Simulation summary

silica (I4_1/amd, no. 141)
functional: MACE-MPA-0 (machine-learned potential)
formation enthalpy: -2.7 eV per atom
measured: SiO2 (P3121): formation enthalpy = -910.9 kJ/mol (298 K, Kubaschewski thermochemical tables)

MgZnS2 (P-4m2)
functional: PET-OMAD-S (machine-learned potential)
V/N: 21 Å3/atom